Simulation summary

Ti₂VSi₃ (titanium vanadium silicide) (Amm2), ε_biax = -0.8% in the (100) plane | DFT-PBEsol | density of states within about 0.2 eV of the Fermi level: 0.623 states/eV per atom | energy relative to the unstrained cell: 0.968 meV/atom | mean in-plane stress, positive in tension: -1.631 GPa
anti-ThCr2Si2-type BiLa₂O₂, ε_biax = -0.8% in the (001) plane | WC | density of states within about 0.2 eV of the Fermi level: 0.158 states/eV per atom
Al₂InP₂Sb (P3m1), ε_biax = +1.2% in the (0001) plane | DFT-PBEsol | density of states within about 0.2 eV of the Fermi level: 0.129 states/eV per atom | energy relative to the unstrained cell: 2.257 meV/atom | mean in-plane stress, positive in tension: 1.293 GPa
intermetallic Zr₂Sn (Cmmm) | WC | density of states within about 0.2 eV of the Fermi level: 0.793 states/eV per atom
Fe₃Ge (iron germanide) (Fm3̄m) | optB88-vdW | density of states within about 0.2 eV of the Fermi level: 0.793 states/eV per atom | mean Fermi velocity: 2.650 10⁵ m/s | spin polarisation near the Fermi level: -22.53 % | largest spin moment on one atom: 2.528 μB; vs lab value: Fe3Ge (Pm-3m): ordered moment = 2.2 μB (for Fe, by magnetisation measurements)
intermetallic Ru₂GaAl (Fm3̄m) | MGGAC | density of states within about 0.2 eV of the Fermi level: 0.792 states/eV per atom | mean Fermi velocity: 5.182 10⁵ m/s
intermetallic SrHfPd₂ (P4/mmm) | DFT (LDA) | density of states within about 0.2 eV of the Fermi level: 0.575 states/eV per atom | mean Fermi velocity: 4.598 10⁵ m/s
MgZr (P4/nmm) | DFT (r2SCAN) | density of states within about 0.2 eV of the Fermi level: 0.580 states/eV per atom | mean Fermi velocity: 4.503 10⁵ m/s | Drude plasma energy (mean over directions): 4.260 eV | Drude plasma energy (in the basal plane): 4.631 eV | Drude plasma energy (along c): 3.400 eV | resistivity times mean free path, ρλ (mean over directions): 16.34 10⁻¹⁶ Ω m²
Cu₂ZrAs₂ (copper zirconium arsenide) (P3̄m1) | HSE12s | density of states within about 0.2 eV of the Fermi level: 0.108 states/eV per atom
Mg2Pt4Pd2B (I4/mmm) | vdW-DF2 | density of states within about 0.2 eV of the Fermi level: 0.488 states/eV per atom
Y₃C₂ (yttrium carbide) (R3̄m) | LDA (VWN) | density of states within about 0.2 eV of the Fermi level: 0.380 states/eV per atom
CdAlB₄ (cadmium aluminum boride) (P6/mmm) | hybrid DFT (HSE06) | density of states within about 0.2 eV of the Fermi level: 0.129 states/eV per atom
intermetallic Sc₃ZrCu₂ (P4/mmm), ε_biax = +2.4% in the (001) plane | DFT-PBEsol | density of states within about 0.2 eV of the Fermi level: 0.896 states/eV per atom | mean in-plane stress, positive in tension: 3.238 GPa
Hf₂CSn (R3̄m) | DFT (r2SCAN) | density of states within about 0.2 eV of the Fermi level: 0.434 states/eV per atom | mean Fermi velocity: 5.876 10⁵ m/s | Drude plasma energy (mean over directions): 5.350 eV | Drude plasma energy (in the basal plane): 6.138 eV | Drude plasma energy (along c): 3.245 eV | resistivity times mean free path, ρλ (mean over directions): 12.16 10⁻¹⁶ Ω m²
intermetallic TaAl (P2₁3) | r²SCAN+SOC | density of states within about 0.2 eV of the Fermi level: 0.727 states/eV per atom
intermetallic Ta₄Pd (Fmmm) | r²SCAN+rVV10 | density of states within about 0.2 eV of the Fermi level: 0.951 states/eV per atom
cubic niobium carbide, ε_biax = +1% in the (110) plane | DFT (LDA) | density of states within about 0.2 eV of the Fermi level: 0.369 states/eV per atom | mean Fermi velocity: 7.940 10⁵ m/s | Drude plasma energy (mean over directions): 7.375 eV | resistivity times mean free path, ρλ (mean over directions): 7.293 10⁻¹⁶ Ω m² | energy relative to the unstrained cell: 4.354 meV/atom | mean in-plane stress, positive in tension: 6.282 GPa
NbCuZn (P-6m2), on the lattice of NbIrZn | DFT-PBEsol | density of states within about 0.2 eV of the Fermi level: 0.671 states/eV per atom | mean Fermi velocity: 3.209 10⁵ m/s | Drude plasma energy (mean over directions): 4.430 eV | Drude plasma energy (along c): 6.278 eV | resistivity times mean free path, ρλ (mean over directions): 10.64 10⁻¹⁶ Ω m² | resistivity times mean free path, ρλ (in the basal plane): 19.96 10⁻¹⁶ Ω m²
intermetallic Y₂Ir₂Cu (Immm) | HSEsol | density of states within about 0.2 eV of the Fermi level: 0.404 states/eV per atom
intermetallic V₂Ir₃Al (P4/mmm) | LAK | density of states within about 0.2 eV of the Fermi level: 0.762 states/eV per atom
intermetallic NbCo₂Zn (Fm3̄m), ε_biax = -1.2% in the (001) plane | DFT-PBEsol | density of states within about 0.2 eV of the Fermi level: 0.731 states/eV per atom | mean Fermi velocity: 2.157 10⁵ m/s | spin polarisation near the Fermi level: 41.62 % | largest spin moment on one atom: 0.480 μB | energy relative to the unstrained cell: 1.933 meV/atom | mean in-plane stress, positive in tension: -1.346 GPa
SrMgPd2Zn (I-4m2) | DFT (r2SCAN) | density of states within about 0.2 eV of the Fermi level: 0.345 states/eV per atom | Drude plasma energy (mean over directions): 4.883 eV | Drude plasma energy (in the basal plane): 5.107 eV | Drude plasma energy (along c): 4.402 eV | resistivity times mean free path, ρλ (mean over directions): 15.98 10⁻¹⁶ Ω m² | resistivity times mean free path, ρλ (in the basal plane): 15.10 10⁻¹⁶ Ω m²
HfTa₂NbC₄ (hafnium tantalum niobium carbide) (P4/mmm) | mBEEF | density of states within about 0.2 eV of the Fermi level: 0.293 states/eV per atom
Ta3Ru (Pm-3n) | r²SCAN+SOC | density of states within about 0.2 eV of the Fermi level: 0.582 states/eV per atom | energy relative to the P4/mmm structure: 19.45 meV/atom